{"compound": "(100) Si2C surface", "space_group": "Imm2, No. 44", "system": "4.8 Å film", "method": "PBE", "density of states within about 0.2 eV of the Fermi level [states/eV per atom]": 0.519}
{"compound": "MoSeTe", "space_group": "P2_1/m, No. 11", "system": "atomically thin sheet, 2 layers", "method": "LDA", "density of states within about 0.2 eV of the Fermi level [states/eV per atom]": 0.332}
{"compound": "(010) MoP2 surface", "space_group": "Cmc2_1, No. 36", "system": "16.7 Å film", "method": "PBE", "density of states within about 0.2 eV of the Fermi level [states/eV per atom]": 0.226}
{"compound": "HfSeTe", "space_group": "P3m1, No. 156", "system": "atomically thin sheet, 5 layers", "method": "optB88-vdW", "density of states within about 0.2 eV of the Fermi level [states/eV per atom]": 0.166}
{"compound": "fcc Co", "method": "PBE", "density of states within about 0.2 eV of the Fermi level [states/eV per atom]": 1.192, "mean Fermi velocity [10⁵ m/s]": 3.674, "spin polarisation near the Fermi level [%]": -74.48, "largest spin moment on one atom [μB]": 1.642, "experiment": "Co (cubic close-packed (fcc), nanocrystalline, Fm-3m): ordered moment = 1.8 μB (film, 21.6 nm, for Co, 300 K, SQUID magnetometry)"}
{"compound": "1T-Nb2CS2", "space_group": "P-3m1", "system": "sheet, 1 layer", "method": "PBE+rVV10L", "density of states within about 0.2 eV of the Fermi level [states/eV per atom]": 0.280}
{"compound": "(010) Nb2AsP surface", "space_group": "Imm2, No. 44", "system": "5.1 Å film", "method": "PBEsol", "density of states within about 0.2 eV of the Fermi level [states/eV per atom]": 0.946}
{"compound": "(11-20) Ag3Ge surface", "space_group": "P-6m2, No. 187", "system": "7.2 Å film", "method": "LDA", "remark": "doubtful", "density of states within about 0.2 eV of the Fermi level [states/eV per atom]": 0.348}
{"compound": "MnP-type PdSi", "space_group": "Pnma", "system": "(001) surface, 6.0 Å film", "method": "PBE", "density of states within about 0.2 eV of the Fermi level [states/eV per atom]": 0.454}
{"compound": "VSSe", "space_group": "P3m1", "system": "sheet, 2 layers", "method": "LDA", "density of states within about 0.2 eV of the Fermi level [states/eV per atom]": 0.750}
{"compound": "(11-20) Mg4InSb surface", "space_group": "R-3m, No. 166", "system": "7.1 Å film", "method": "PBEsol", "remark": "doubtful", "density of states within about 0.2 eV of the Fermi level [states/eV per atom]": 0.510}
{"compound": "FeCo2", "system": "(0001)-oriented slab, about 12 Å thick ({111} on the underlying cubic axes), with Pt for the outermost Co", "method": "LDA", "density of states within about 0.2 eV of the Fermi level [states/eV per atom]": 0.862, "spin polarisation near the Fermi level [%]": -48.97, "largest spin moment on one atom [μB]": 2.616}
{"compound": "(100) WMo3 surface", "space_group": "C2/m, No. 12", "system": "13.3 Å film", "method": "r2SCAN", "remark": "doubtful", "density of states within about 0.2 eV of the Fermi level [states/eV per atom]": 0.678}
{"compound": "CuZn", "space_group": "R-3m", "system": "(11-20) surface, 3.9 Å film", "method": "PBE+D3", "density of states within about 0.2 eV of the Fermi level [states/eV per atom]": 0.446}
{"compound": "white tin (Sn)", "system": "(100) surface plane, 11.7 Å film", "method": "PBEsol", "density of states within about 0.2 eV of the Fermi level [states/eV per atom]": 0.516}
{"compound": "D023 ZrAl3", "space_group": "I4/mmm", "system": "(100) surface, 6.0 Å film", "method": "PBE", "density of states within about 0.2 eV of the Fermi level [states/eV per atom]": 0.687}